Computed values

## NdB4 [P4/mbm]
r2SCAN+rVV10, from the Fermi surface results
mean plasma frequency: 2.99 eV

## tetragonal OsCePN [P4/nmm, no. 129]
r2SCAN meta-GGA results
volume: 15.7 Å³ per atom

## tetragonal PdLi2H4 [I4/mmm, no. 139]
G0W0@r2SCAN (with r2SCAN's spin-orbit coupling added) results
theoretical least direct gap by G0W0 with spin-orbit coupling: 3.74 eV
theoretical excess of the least direct gap over the band gap by G0W0 with spin-orbit coupling: 0.73 eV

## monoclinic InNa3SiS4 [P2_1, no. 4]
an independent-particle absorption spectrum (r2SCAN, shifted to HSE06's gap) results
birefringence at 589 nm: 0.092
refractive index at 589 nm: 2.25
theoretical height of the onset of absorption above the band gap: 0.08 eV

## tetragonal CdHg2IrTm4 [P4/mmm, no. 123]
PBEsol, at 300 K with vibrations results
volume at 300 K with vibrations by PBEsol: 22.34 Å³ per atom

## hexagonal Ga2NiCa3Ge3 [P-62m, no. 189]
GGA-PBE results
density: 4.76 g/cm³
energy above competing phases: 144 meV/atom
cohesive energy: 3.42 eV/atom
states at Fermi level: 0.45 per eV per atom

## LuTiNbO6 [P3]
r2SCAN meta-GGA results
remark: without LO-TO splitting
highest zone-center phonon frequency: 755 cm⁻¹

## tetragonal CuCo3Zr5 [I4mm, no. 107]
r2SCAN meta-GGA results
density: 7.36 g/cm³
energy above competing phases: 21 meV/atom
cohesive energy: 5.40 eV/atom
states at Fermi level: 0.69 per eV per atom

## triclinic Pb3P4O13 [P-1, no. 2]
the Bethe-Salpeter equation (on r2SCAN's bands, from G0W0's gap) results
theoretical photon energy of the first bright exciton (counted from G0W0's gap): 6.05 eV

## cubic PdBaSi [P2_13, no. 198]
r2SCAN+rVV10 results
theoretical band gap: 0.00 eV

## orthorhombic AgNa3S2 [Ibam, no. 72]
DD-RSH-CAM with spin-orbit coupling results
theoretical band gap: 4.34 eV

## hexagonal niobium dioxyfluoride (NbO2F) [P-6m2, no. 187]
GGA-PBEsol results
volume: 16.3 Å³ per atom

## orthorhombic Li2GeBr4 [Pnma, no. 62]
r2SCAN+rVV10 results
formation energy: -1.21 eV per atom

## tetragonal Os2LaSrN4 [P4/mmm, no. 123]
r2SCAN meta-GGA results
density: 9.56 g/cm³
energy above competing phases: 6 meV/atom
cohesive energy: 5.86 eV/atom
states at Fermi level: 0.25 per eV per atom

## triclinic W4CaNa3O7N5 [P1, no. 1]
r2SCAN+rVV10 results
density: 7.32 g/cm³
energy above competing phases: 38 meV/atom
cohesive energy: 5.88 eV/atom

## β-SrCN2 [R-3m]
r2SCAN meta-GGA results
volume: 17.2 Å³ per atom
experimental value: volume = 17.12 Å³/atom (293 K, diffraction)

## tetragonal SnAcBr [P4/nmm, no. 129]
r2SCAN+rVV10 results
net magnetic moment: 0.00 μB per atom

## La4(BH4)2(BO3)3(OH) [C2]
HSE06 hybrid DFT results
electronic permittivity: 3.16
lowest optical vibration at Γ: -142 cm⁻¹
highest vibration at Γ, with the longitudinal shift: 3701 cm⁻¹

## tetragonal MgScAsSe [P4/mmm, no. 123]
HSE06+D3 results
net magnetic moment: 0.00 μB per atom

## rhombohedral Be2Mg2P2S [R-3m, no. 166]
r2SCAN meta-GGA results
theoretical band gap: 1.95 eV

## tetragonal barium trisulfide (BaS3) [P-42_1m, no. 113], gap: HSE06, wavelength: 589, thickness: 500
r2SCAN with independent particles and HSE06's gap results
spread of the onset of absorption between polarisations: 0.67 eV
absorption coefficient at 589 nm: 0.00 per μm
limiting solar efficiency of a film 500 nm thick: 9.7 %
electronic permittivity by independent particles: 5.54

## rhombohedral AlGa6 [R-3m, no. 166]
r2SCAN+rVV10 results
density: 6.12 g/cm³
cohesive energy: 3.02 eV/atom
states at Fermi level: 0.391 per eV per atom

## Hf4CN3 [R-3m]
GGA-PBEsol results
volume: 11.6 Å³ per atom

## BaLa2PtO5 [P4/mbm], element: Ba
r2SCAN, harmonic results
root-mean-square displacement of Ba along one axis at 298 K by r2SCAN: 0.103 Å